Within WC, RuPtCuAl [#216] (remark: doubtful: the average over energy may be far from the value at the Fermi level itself, and can even change the other way) is found to have an average DOS within approximately ±0.2 eV of the Fermi level of 1.321 states/eV per atom.

In₄AlN₃As₂ [#8] was studied in r2SCAN meta-GGA, where its average DOS within approximately ±0.2 eV of the Fermi level equals 0.064 states/eV per atom.

B1 CdSe (+1.5% [001] uniaxial strain, lateral dimensions fixed) was studied in WC, where its average DOS within approximately ±0.2 eV of the Fermi level equals 0.331 states/eV per atom and its Fermi velocity averaged over the Fermi surface equals 4.019 10⁵ m/s.

Within SCAN+rVV10, FeCo4Pd [P3m1] is found to have an average DOS within approximately ±0.2 eV of the Fermi level of 0.669 states/eV per atom, a spin polarization ratio near the Fermi energy of -58.74 % and a maximum local spin moment of 2.867 μB.

Within HSE03, TiAgCu₂ [#25] is found to have an average DOS within approximately ±0.2 eV of the Fermi level of 0.449 states/eV per atom.

Within DFT-LDA, HfTiNi₂Si₂ [#38] (under biaxial strain of +1.5% in the (001) plane) is found to have an average DOS within approximately ±0.2 eV of the Fermi level of 0.620 states/eV per atom.

Within r2SCAN meta-GGA, PtPdSi2 [P21/m] (+3.6% biaxial strain in the (010) plane) is found to have an average DOS within approximately ±0.2 eV of the Fermi level of 0.264 states/eV per atom and a mean biaxial stress (tension positive) of 6.497 GPa.

Within PBEsol+U+SOC, EuAg2Ga2 [I4/mmm] is found to have an average DOS within approximately ±0.2 eV of the Fermi level of 0.597 states/eV per atom, a maximum local spin moment of 6.699 μB and a largest magnitude of the atomic orbital moment μL of 0.056 μB.

TiZrTaSe₆ [#156] (under biaxial strain of -1.5% in the (0001) plane) was studied in DFT-LDA, where its average DOS within approximately ±0.2 eV of the Fermi level equals 0.408 states/eV per atom.

ZrTiNi₂Ge₄ [#99] was studied in BEEF-vdW, where its average DOS within approximately ±0.2 eV of the Fermi level equals 0.723 states/eV per atom.

TaMoSi₃C₅ [#156] was studied in MVS, where its average DOS within approximately ±0.2 eV of the Fermi level equals 0.296 states/eV per atom.

Within r2SCAN meta-GGA, MgHfZn [#129] is found to have an average DOS within approximately ±0.2 eV of the Fermi level of 0.467 states/eV per atom.

Within AM05, Mo₃Sb [#223] (under biaxial strain of +3% in the (001) plane) is found to have an average DOS within approximately ±0.2 eV of the Fermi level of 0.745 states/eV per atom.

Ni3RhPt2 [P3m1] was studied in HSE06 hybrid DFT, where its average DOS within approximately ±0.2 eV of the Fermi level equals 0.499 states/eV per atom, its spin polarization ratio near the Fermi energy equals -20.82 % and its maximum local spin moment equals 1.234 μB.

Within DFT (PBEsol), TaCo₂ [#227] (under biaxial strain of -0.75% in the (001) plane) is found to have an average DOS within approximately ±0.2 eV of the Fermi level of 1.396 states/eV per atom, a spin polarization ratio near the Fermi energy of -15.35 %, a maximum local spin moment of 0.296 μB, a strain energy Es of 1.973 meV per atom and a mean biaxial stress (tension positive) of -3.439 GPa.

Within r2SCAN meta-GGA, Sr₂Zn₃Al₅ [#115] (remark: doubtful) is found to have an average DOS within approximately ±0.2 eV of the Fermi level of 0.325 states/eV per atom.

Sc2Au4Cd3 [P-3m1] was studied in WC, where its average DOS within approximately ±0.2 eV of the Fermi level equals 0.523 states/eV per atom.

Within LAK, CrRu₃ [#221] (+2.4% [001] uniaxial strain, lateral dimensions fixed) is found to have an average DOS within approximately ±0.2 eV of the Fermi level of 1.089 states/eV per atom, a Fermi velocity averaged over the Fermi surface of 4.332 10⁵ m/s, a strain energy Es of 9.026 meV per atom and an axial stress under uniaxial loading (tensile positive) of 8.876 GPa.

Within PBEsol+D3(BJ), AuS [#225] is found to have an average DOS within approximately ±0.2 eV of the Fermi level of 0.425 states/eV per atom, a Fermi velocity averaged over the Fermi surface of 10.63 10⁵ m/s and a total energy with respect to the P21/c structure of 97.99 meV per atom.

Within PBEsol+SOC, Ni₂AlB₂ [#65] is found to have an average DOS within approximately ±0.2 eV of the Fermi level of 0.239 states/eV per atom.

Within r2SCAN meta-GGA, Nb₂Cu [#140] is found to have an average DOS within approximately ±0.2 eV of the Fermi level of 0.825 states/eV per atom.

CrRu5Si4 [P4/mmm] was studied in DFT (PBEsol) (remark: not the ground state), where its average DOS within approximately ±0.2 eV of the Fermi level equals 0.414 states/eV per atom, its G_Hill equals 124.7 GPa, its polycrystalline Young's modulus (Hill) equals 319.5 GPa, its stiffness matrix element C11 equals 445.5 GPa, its stiffness matrix element C12 equals 80.96 GPa and its stiffness matrix element C13 equals 177.6 GPa.

WTiTe4 [Cmm2] was studied in rev-vdW-DF2, where its average DOS within approximately ±0.2 eV of the Fermi level equals 0.681 states/eV per atom.

Sn3PbO [Cmcm] was studied in DFT (PBEsol), where its average DOS within approximately ±0.2 eV of the Fermi level equals 0.435 states/eV per atom.

Within DFT (PBEsol), TaZrW2C4 [P2/m] is found to have an average DOS within approximately ±0.2 eV of the Fermi level of 0.334 states/eV per atom, a G_Hill of 216.8 GPa, a polycrystalline Young's modulus (Hill) of 536.3 GPa, a Hill-averaged Poisson ratio of 0.237, an aggregate compressional wave velocity VP of 6.928 km/s and a transverse wave speed cT in a polycrystalline solid of 4.069 km/s.

HfZr₂STe₅ [#8] was studied in rev-vdW-DF2, where its average DOS within approximately ±0.2 eV of the Fermi level equals 0.258 states/eV per atom.

Mo₃Se₄Te₂ [#8] (4.5 GPa) was studied in r2SCAN+rVV10, where its average DOS within approximately ±0.2 eV of the Fermi level equals 0.555 states/eV per atom.

La2Ir3CuGa4 [P-4m2] (+1% biaxial strain in the (110) plane) was studied in r2SCAN meta-GGA, where its average DOS within approximately ±0.2 eV of the Fermi level equals 0.676 states/eV per atom, its strain energy Es equals 0.809 meV per atom and its mean biaxial stress (tension positive) equals 0.797 GPa.

Within DFT (PBEsol), Hf₂ZrTi₃Ge₂Si [#38] is found to have an average DOS within approximately ±0.2 eV of the Fermi level of 0.531 states/eV per atom.

Experimentally, unstrained FePt3 (Pm-3m) has an ordered moment of 3.3 μB (for Fe, neutron diffraction). Within r2SCAN+SOC, FePt₃ [#139] (under biaxial strain of -1.5% in the (001) plane) is found to have an average DOS within approximately ±0.2 eV of the Fermi level of 0.793 states/eV per atom, a maximum local spin moment of 3.373 μB and a largest magnitude of the atomic orbital moment μL of 0.083 μB.

HfSb [#225] was studied in DFT (PBEsol), where its average DOS within approximately ±0.2 eV of the Fermi level equals 0.582 states/eV per atom, its Fermi velocity averaged over the Fermi surface equals 6.919 10⁵ m/s and its total energy with respect to the P63/mmc structure equals 123.4 meV per atom.

Within rVV10, HfWSe₄ [#10] (under biaxial strain of +1.5% in the (001) plane) is found to have an average DOS within approximately ±0.2 eV of the Fermi level of 0.606 states/eV per atom, a strain energy Es of 4.049 meV per atom and a mean biaxial stress (tension positive) of 1.795 GPa.